First-principles data

r2SCAN+D3(BJ) gives Ge incorporated on the Ga sublattice (next to 1 In and 3 Se) in InGaSSe in No. 160 (site fraction 1/8) (remark: doubtful: the moment doesn't fit the electron count, so bands are partly filled on this k-mesh) a total magnetic moment per cell of 0.688 μB and a maximum local spin moment of 0.105 μB. r2SCAN+SOC predicts that the (10-10) surface of Ir2Rh in P-3m1 (9.3 Å film) has a calculated energy gap of 0.00 eV. OFR2 predicts that the (10-10) surface of CoGa2Al6 in P-62m (17.8 Å film) has a vacuum work function of 4.26 eV. PBEsol predicts that the neutral N vacancy (next to 3 Hf and 3 Zr) in Hf2Zr2N3 in No. 2 (28-atom cell, μ_i = μ_i(pure element)) has a formation enthalpy of 3.95 eV. HSE06 predicts that As incorporated on the O sublattice (next to 6 Sr) in ordered Ba0.25Sr0.75O in No. 221 (site fraction 1/16) has a calculated maximum bandgap in the neighbourhood of the Fermi energy of 2.899 eV, a calculated energy gap between occupied and unoccupied states of 0.000 eV and a total magnetic moment per cell of 1 μB. WC predicts that the (11-20) surface plane of Au3Ag2In4 in No. 156 (6.7 Å thick film) has a vacuum work function of 4.23 eV. HSE06 predicts that a (100) film of ZrAu2 (thickness ≈ 7 Å, Cu substituted for the outermost Au) has a calculated energy gap of 0.00 eV. optB88-vdW predicts that Sn substituting for Pb in SrYPb6 in Fm-3m (1 in 24) (remark: doubtful: it includes the strain energy of another functional's geometry) has an energy of substitution of -0.04 eV. PBEsol+SOC predicts that CrMnIrSi in F-43m (remark: doubtful) has a magnetization M of 0.50 Bohr magnetons per atom. r2SCAN+D3(BJ)-ATM predicts that S incorporated on the O sublattice (site 1 of 3) in double perovskite Sr2CaWO6 in No. 14 (site fraction 1/24) has a calculated maximum bandgap in the neighbourhood of the Fermi energy of 2.905 eV and a calculated energy gap between occupied and unoccupied states of 2.905 eV. As measured, undoped Sr2CaWO6 (P21/c) has an optical gap of 3.6 eV (at room temperature, from the onset of optical absorption). r2SCAN predicts that In incorporated on the Al sublattice in HfTi2Al4 in No. 139 (site fraction 1/16) has an energy of substitution of 0.60 eV. HSE06 gives the (110) surface plane of Nb5Mo3 in No. 123 (4.5 Å thick film) a density of states N(E) averaged over approximately E_F ± 0.2 eV of 1.060 states/eV per atom. HSE06 predicts that the (11-20) surface plane of Pd3Au2In2Sn in No. 160 (8.8 Å thick film) (remark: doubtful: it includes the strain energy of another functional's geometry) has an E_surf of 0.82 J/m2. PBEsol predicts that a neutral In-on-Au antisite (next to 1 Au, 1 In and 6 Sn) in Au2InSn3 in P-6m2 (36-atom cell) has a density of states N(E) averaged over approximately E_F ± 0.4 eV of 0.420 states/eV per atom. PBEsol predicts that BaSrNH in No. 8 has an average ε_∞ of 7.114 and a polarization-averaged long-wavelength refractive index of 2.667. PBEsol predicts that the (100) surface plane of AuAg5Zn6 in No. 12 (20.3 Å thick film) has a density of states N(E) averaged over approximately E_F ± 0.2 eV of 0.287 states/eV per atom. PBEsol gives Se incorporated on the Te sublattice in Y6ZnTe2 in No. 189 (site fraction 1/6) a density of states N(E) averaged over approximately E_F ± 0.4 eV of 1.219 states/eV per atom. BEEF-vdW predicts that TaNb3Ni2Si4 in No. 8 has an enthalpy of formation of -0.70 eV/atom. EAM (force field) gives Co3Pt3Ni2 in No. 71 a frequency of the lowest Γ-point optical mode (negative values denote imaginary frequencies) of 90.05 cm-1. r2SCAN+D3(BJ) gives the neutral vanadium vacancy in VMo5Ge2 in No. 115 (32-atom host supercell) a density of states N(E) averaged over approximately E_F ± 0.4 eV of 0.510 states/eV per atom. r2SCAN predicts that a neutral S vacancy (next to 1 Pt and 1 S) in BaPtS6 in P-1 (24-atom cell) has an average outward breathing displacement of the defect's nearest neighbours of -0.383 Å and a largest atomic shift in the host crystal of 0.578 Å. PBEsol gives Ag incorporated on the Mn sublattice (5-fold site) in Mn3N2 in No. 139 (site fraction 1/24) an a of 2.848 Å, a c of 11.55 Å, a ⟨d_NN⟩ (dopant site, 5-fold coordination) of 2.346 Å and a relative change in volume per atom of 2.142 %. PBEsol predicts that Ni incorporated on the Pd sublattice in B2 MnPd (site fraction 1/16) has a density of states N(E) averaged over approximately E_F ± 0.4 eV of 0.650 states/eV per atom, a total magnetic moment per cell of 0.000 μB and a maximum local spin moment of 3.831 μB. PBEsol predicts that the (10-10) surface plane of GaAl2As3 in No. 186 (3.5 Å thick film) has an E_surf of 0.58 J/m2.